Computed values

PBEsol+D3(BJ) predicts that CaCuP (space group P63/mmc) has an atomic volume of 17.1 Å³ per atom. LDA gives tetragonal Au₃Li (space group P4/mmm, No. 123) a DOS near EF (about ±0.2 eV) of 0.273 states/eV per atom. Measurements on CaFeOS (P63mc) find a volume of 17.29 Å³/atom (293 K, diffraction). r2SCAN+rVV10 predicts that orthorhombic CaFeOS (space group Cmc2₁, No. 36) has an atomic volume of 16.8 Å³ per atom. LDA gives tetragonal V₃Cr₅ (space group P4/mmm, No. 123) a DOS near EF (about ±0.2 eV) of 0.622 states/eV per atom. MACE-MPA-0 (machine-learned potential) predicts that tetragonal NiAuSn (space group I4/mmm, No. 139) has a modulus of rigidity (Hill average) of 19.87 GPa, a Hill-averaged Young's modulus of 55.61 GPa, an elastic modulus C11 of 122.8 GPa, an elastic modulus C12 of 61.88 GPa, an elastic modulus C13 of 80.47 GPa and an elastic modulus C33 of 151.9 GPa. PET-OMat-S (machine-learned potential) gives orthorhombic Ru₂AgCu₃ (space group Amm2, No. 38) a modulus of rigidity (Hill average) of 30.77 GPa, a Hill-averaged Young's modulus of 86.98 GPa, a Hill-averaged Poisson ratio of 0.413, an aggregate compressional wave velocity VP of 4.543 km s⁻¹, a transverse acoustic velocity vT in polycrystalline form of 1.748 km s⁻¹ and an elastic-constant Debye temperature TD of 246.3 K. r2SCAN predicts that elpasolite Cs₂KScCl₆ has a mean high-frequency relative permittivity of 2.627, a static refractive index n(0) averaged over directions of 1.621 and a ne − no of 0.000. GW (G0W0 from HSE06) predicts that Cu2HOCl (space group P4mm) has a calculated lowest direct bandgap of 2.472 eV. r2SCAN gives orthorhombic Mo₂RhAg (space group Pmmm, No. 47) an atomic volume of 15.3 Å³ per atom. r2SCAN predicts that monoclinic Be₂Zn₃CdSe₂Te₄ (space group C2, No. 5) has an atomic volume of 25.5 Å³ per atom. PET-OMAD-S+D3(BJ) (machine-learned potential) gives tetragonal BeCdHg₂Te₄ (space group P4̄2m, No. 111) a softest optical mode frequency at q = 0 (negative if unstable) of 12.48 cm-1, a directionally averaged lattice thermal conductivity κL at 300 K of 1.183 W/(m K), a phonon thermal conductivity perpendicular to the c-axis at 300 K of 1.237 W/(m K), a c-axis lattice thermal conductivity at 300 K of 1.076 W/(m K) and a directionally averaged lattice thermal conductivity at 300 K without isotope scattering of 1.188 W/(m K). PBEsol predicts that tetragonal KNaCdSe₂ (space group I4̄m2, No. 119) has an average electron effective mass of 0.16 m0. PBEsol gives tetragonal MnIn₂ (space group P4/mmm, No. 123) an atomic volume of 20.3 Å³ per atom. As measured, Ba2LaNbO6 (C2/m) has a volume of 16.10 Å³/atom (diffraction). MACE-MPA-0 (machine-learned potential) gives monoclinic Ba₂LaNbO₆ (space group C2/m, No. 12) an atomic volume of 16.7 Å³ per atom. PBEsol gives Heusler HfCu2Al (space group Fm-3m) an E_form of -0.35 eV atom⁻¹. WC gives tetragonal BaAgGa (space group P4/nmm, No. 129) an atomic volume of 27.6 Å³ per atom. HSE06 predicts that hexagonal SrMg₅ (space group P6/mmm, No. 191) has a DOS near EF (about ±0.2 eV) of 0.466 states/eV per atom. HSE06+D3(BJ) gives trigonal Sc₂CF₂ (space group P3̄m1, No. 164) a softest optical mode frequency at q = 0 (negative if unstable) of 197.4 cm-1. LDA predicts that trigonal HfZr₂SSe₅ (space group P3m1, No. 156) has a calculated lowest direct bandgap of 1.013 eV. AM05 gives monoclinic Cd₄As₃P₅ (space group P2, No. 3) an energy of mixing ΔE_mix (reference states: CdAs₂ and CdP₂, both in space group I4122) of 18.97 meV per atom. PBEsol gives hexagonal Gd₂Cu₂GeSn (space group P6̄m2, No. 187) a total magnetic moment per atom of 2.35 μ_B/atom. PBEsol predicts that tetragonal AlY₂Sc (space group P4/mmm, No. 123) has a K0 of 55 GPa. PBEsol gives HfCu4Pt (space group F-43m) a Hill-averaged Poisson ratio of 0.328, an aggregate compressional wave velocity VP of 4.726 km s⁻¹, a transverse acoustic velocity vT in polycrystalline form of 2.392 km s⁻¹ and an elastic-constant Debye temperature TD of 339.0 K. DSH gives orthorhombic Mg₃ZnO₄ (space group Imm2, No. 44) (P = 12 GPa) a calculated lowest direct bandgap of 6.636 eV. PBEsol gives tetragonal Ga₂SiSe (space group I4̄2d, No. 122) (-0.5% (100) biaxial strain) (remark: without LO-TO splitting) a top zone-centre optical mode of 404 cm-1. HSE06 gives cubic MgGaPd₂ (space group Fm3̄m, No. 225) a softest optical mode frequency at q = 0 (negative if unstable) of 111.1 cm-1. PBEsol gives triclinic InB₄PSb₃As (space group P1, No. 1) an average electron effective mass of 0.28 m0. LDA predicts that Hf4InGaC2 (space group P-6m2) has an atomic volume of 16.2 Å³ per atom. rev-vdW-DF2 gives dehydroxylated pyrophyllite (Al₂Si₄O₁₁) (+2.25% (001) biaxial strain) a calculated lowest direct bandgap of 4.011 eV. PET-OMat-S (machine-learned potential) gives monoclinic Zn₄TaNbN₆ (space group C2, No. 5) a softest optical mode frequency at q = 0 (negative if unstable) of 61.52 cm-1. EAM (force field) gives cubic AgNi (space group Pm3̄m, No. 221) an elastic modulus C11 of 127.6 GPa, an elastic modulus C12 of 134.5 GPa and an elastic modulus C44 of 74.69 GPa. HSE06 gives monoclinic BeCdSn₂SbAs₃ (space group Cm, No. 8) (remark: doubtful: the gap is so narrow that the bands may be crossed or inverted) a calculated lowest direct bandgap of 0.352 eV.